Calculated properties

According to r2SCAN+rVV10, SnGe3Te4 (R3m) has a formation energy from the elements of -0.09 eV per atom. At the r2SCAN level, Ca3Ge2 (R-3) shows a bulk elastic modulus of 37 GPa. At the r2SCAN level, Cu2SO4 (Fddd) shows a V/N of 12.6 Å³ per atom. According to r2SCAN, ScZr2Al (P4/mmm) has a mean energy for a set of vacant lattice sites of 2.09 eV. At the r2SCAN level, the (10-10) surface plane of ordered Cs0.25K0.75 (P63/mmc) shows an E_vac − EF of 2.09 eV. At the r2SCAN level, the (110) surface plane of SrLa2IrO6 (P21/c) (remark: may be polar) shows a surface formation energy of 1.02 J m⁻². At the r2SCAN+U level, Cs2Ba2Mn3TeO12 (P-3m1) shows an elastic shear modulus of 17 GPa and an E-modulus of 48 GPa. According to r2SCAN, PtTi11O24 (Cm) has a bulk elastic modulus of 195 GPa. At the rev-vdW-DF2 level, Zr2AsTe2 (R-3m) shows a V/N of 25.7 Å³ per atom. At the r2SCAN level, CoRuTe4 (P21/c) shows a largest local moment of 1.18 Bohr magnetons, a μ0M of 0.08 T, a Fermi-level spin polarization magnitude of 90 % and a magnetic energy difference ΔE = E_other − EFM (lowest-energy other order) of 16 meV per magnetic atom. According to r2SCAN+U, MnFeVSb2(PO4)6 (R3) (remark: the magnetic order is undecided) has a net magnetization of 0.06 μ_B/atom. According to r2SCAN, CdZnSeS (P3m1) has a bulk elastic modulus of 62 GPa. According to r2SCAN, the (001) surface plane of Ca2PdO3 (Immm) has a valence band maximum below the vacuum level of 3.44 eV. At the r2SCAN level, the (3-2-12) surface plane of Mg3Ta3N7 (R3) shows a surface formation energy of 1.28 J m⁻². According to r2SCAN+rVV10, against HSE06's band edges, interstitial H in AgCu2TaTe4 (P-42m) has a donor ionization energy of 1.27 eV, an EA − EV of 0.84 eV, an ionisation energy of the defect's deepest level with respect to the closer band edge of 0.83 eV and a H⁺ interstitial formation energy at the valence band edge of 1.40 eV. At the r2SCAN level, the (110) surface plane of La5NSe4 (P-1) shows an E_vac − EF of 2.16 eV. According to r2SCAN, the (100) surface plane of NbMoO4 (P21) has a surface formation energy of 1.30 J m⁻². At the r2SCAN+U level, Ba4La2Fe3GaO12F2 (Pmma) shows a formation energy from the elements of -2.89 eV per atom. According to HSE06, RbAgTe (Pmma) has a theoretical Eg^dir of 2.02 eV and a theoretical band gap in the presence of spin-orbit coupling of 1.97 eV. At the r2SCAN level, PdF2 (I4/m) shows a V/N of 17.5 Å³ per atom. Experimentally, PdF2 (P42/mnm) has a volume of 13.87 Å³/atom (diffraction). According to r2SCAN, L10 FeNi (P4/mmm) has a crystal density of 8.55 g/cm3, a formation energy with respect to competing phases of -7 meV per atom, a cohesive energy of 4.75 eV per atom and a density of states at the Fermi level of 0.61 per eV per atom. Experiment gives FeNi (tetrataenite, P4/mmm) a density of 8.275 g/cm³ (calculated from cell). At the r2SCAN level, the (11-22) surface of Ho3CuSiSe7 (P63) shows a surface formation energy of 0.62 J m⁻². At the r2SCAN level, the (01-15) surface plane of HfTi2Mo3C6 (R3m) shows a surface formation energy of 2.74 J m⁻². According to r2SCAN+rVV10, the (221) surface plane of Cs8PdI6 (Pm-3m) has a surface formation energy of 0.21 J m⁻².